First-principles data

Pd (palladium) (space group R-3m, #166), (0001) slab, d_slab = 20.4 Å | DFT-HSE06 | calculated bandgap energy: 0.00 eV; vs experiment: bulk Pd (Fm-3m): band gap 0 eV (a metal, no gap)
W2ZnCaO8 (space group I-4, #82) | DFT-r2SCAN | calculated bandgap energy: 3.15 eV
PdSeO3 (palladium selenite) (space group C2/m, #12), nanosheet, 3-layer slab | HISS | calculated bandgap energy: 3.33 eV; vs experiment: PdSeO3 (P21/m): optical gap 2.71 eV (nanostructure, 2 layers, UV-vis absorption)
Ag4YLa5(110) surface (space group P4/mmm, #123), d_slab = 7.9 Å | DFT-r2SCAN | calculated bandgap energy: 0.00 eV
SnInSb(11-20) surface (space group P3m1, #156), d_slab = 4.3 Å | HISS+SOC (remark: doubtful) | calculated bandgap energy: 0.34 eV
AgF2H(11-20) surface (space group R-3m, #166), d_slab = 7.4 Å | HSE06@PBE | calculated bandgap energy: 3.95 eV
AuV6, thin film exposing the (10-10) face, t_film ≈ 10 Å, surface ∥ parent {541}_cubic, outermost V → Mn | DFT-r2SCAN | calculated bandgap energy: 0.00 eV
SrTe (strontium telluride) (space group P6_3/mmc, #194), (10-10) slab, d_slab = 8.0 Å | DFT-r2SCAN | calculated bandgap energy: 2.49 eV; vs experiment: bulk SrTe (Fm-3m): smallest direct gap 3.6 eV (optical spectroscopy)
InPd2Mg (space group P4/mmm, #123) | DFT-r2SCAN | calculated bandgap energy: 0.00 eV
Al2GaP3(110) surface (space group C222_1, #20), d_slab = 5.2 Å | DFT-r2SCAN | calculated bandgap energy: 1.97 eV
ZnCa4Sr3(110) surface (space group P4/mmm, #123), d_slab = 5.5 Å | DFT-HSE06 | calculated bandgap energy: 0.00 eV
Cs4RuO4 (space group I4/m), (100) surface, 8.5 Å film | DFT-r2SCAN (remark: not the ground state) | calculated bandgap energy: 0.77 eV
InMgCa(001) surface (space group Pnma, #62), d_slab = 17.5 Å | AM05 | calculated bandgap energy: 0.00 eV
Ca2Pb (dicalcium plumbide) (space group Pnma, #62), (100) slab, d_slab = 11.0 Å | DFT-PBEsol | calculated bandgap energy: 0.32 eV; vs experiment: bulk Ca2Pb (PbCl2 type, Pnma): band gap 0.46 eV
Mn8In (space group I4/mmm) | vdW-DF-cx | calculated bandgap energy: 0.00 eV
YGe(100) surface (space group Pnma, #62), d_slab = 3.9 Å | DFT-r2SCAN | calculated bandgap energy: 0.00 eV; vs experiment: bulk YGe (Cmcm): band gap 0 eV (metallic, no gap)
OsAcRb2O6 (space group Fm-3m, #225) | DFT-PBEsol | calculated bandgap energy: 0.00 eV
Cu2Y3(100) surface (space group Cmmm, #65), d_slab = 8.9 Å | DFT-PBEsol | calculated bandgap energy: 0.00 eV
CdSn2O2Br2 (space group C2/m) | r²SCAN-L | calculated bandgap energy: 2.17 eV
Rb2H2Te(010) surface (space group C2/c, #15), d_slab = 8.9 Å | DFT-HSE06 | calculated bandgap energy: 2.83 eV
Al6NbTi5(001) surface (space group Immm, #71), d_slab = 11.9 Å | HSEsol | calculated bandgap energy: 0.00 eV
CdCaBaAs2(010) surface (space group Cmc2_1, #36), d_slab = 8.8 Å | GW (G0W0@PBEsol) | calculated bandgap energy: 1.32 eV
UNa2S3(010) surface (space group C2/m, #12), d_slab = 17.8 Å | DFT-r2SCAN (remark: doubtful: the gap is so narrow that the bands may be crossed or inverted) | calculated bandgap energy: 0.13 eV
ReMoS3Se (space group Cm, #8), nanosheet, 3-layer slab | optPBE-vdW | calculated bandgap energy: 0.00 eV